DFT results

[r²SCAN] BaS₃ (space group Cmcm, orthorhombic): volume = 30.5 Å³/atom [experiment: BaS3 (P21212): volume = 24.16 Å³/atom (diffraction)]
[PET-OMAD-S+D3(BJ) (machine-learned potential)] NaN₃ (space group R3̄m, rhombohedral), input structure in space group R3m: volume = 14.0 Å³/atom
[GGA-PBEsol] Zn₂AlPN₄ (space group I4̄, tetragonal): hole mass (harmonic mean over directions) = 1.138 m_e, shear modulus (Hill average) = 109.2 GPa, Young's modulus (Hill average) = 277.2 GPa, elastic constant C11 = 292.7 GPa, elastic constant C12 = 143.6 GPa
[GGA-PBEsol] Au2Ag3In (space group P-6m2): formation energy = 0.00 eV/atom
[PBE0+SOC] Ag₃NO₃S (space group R3c, rhombohedral): theoretical band gap = 3.57 eV
[DFT-LDA] Cs2TiCl6 (space group P-3m1): volume = 26.2 Å³/atom [experiment: Cs2TiCl6 (Fm-3m): volume = 29.64 Å³/atom (diffraction)]
[GGA-PBEsol] TaV₂Si₆ (space group C222, orthorhombic): formation energy = -0.57 eV/atom
[GGA-PBEsol] Ti3NiPd2Ge3 (space group Amm2), +4.5% uniaxial strain along [100], other dimensions held (remark: without LO-TO splitting): highest zone-center phonon = 265 cm-1
[PET-OMat-S (machine-learned potential)] KZnSb (space group F4̄3m, cubic) (remark: without LO-TO splitting): highest zone-center phonon = 163 cm-1
[HSE03] antiperovskite Mn4N (space group Pm-3m), at 12 GPa: volume = 12.3 Å³/atom [experiment: Mn4N (Pm-3m) at ambient pressure: volume = 11.57 Å³/atom (diffraction)]
[r²SCAN] KNa₂LaI₆ (space group R3, rhombohedral), (0001)-plane biaxial strain: +1%: static dielectric constant = 6.6
[GGA-PBEsol] TiIr2Ga (space group I4/mmm): bulk modulus = 255 GPa
[PET-OMat-S (machine-learned potential)] BaAg₂Sn₃ (space group P6/mmm, hexagonal): lowest optical phonon at the zone centre (negative if imaginary) = 30.28 cm⁻¹
[r²SCAN] ordered Cs₀.₅Rb₀.₅LiZnO₂ (space group C222, orthorhombic), +2% [001] uniaxial strain, lateral dimensions fixed: lowest optical phonon at the zone centre (negative if imaginary) = 44.10 cm⁻¹, mean electronic relative permittivity = 3.416, long-wavelength refractive index (mean over directions) = 1.848
[r²SCAN] Mo₂PtCu (space group Pmm2, orthorhombic): density = 12.94 g/cm³, mean distance to the nearest neighbour = 2.665 Å, lattice constant a = 2.689 Å, lattice constant b = 4.408 Å, lattice constant c = 4.877 Å, mean distance from the Cu site to its 12 nearest neighbours = 2.729 Å
[DFT-LDA] NaLiO (space group Cmmm) (remark: doubtful: it includes the strain energy of another functional's geometry): energy of mixing from Li2O and Na2O in the P42/mnm structure = 26.68 meV/atom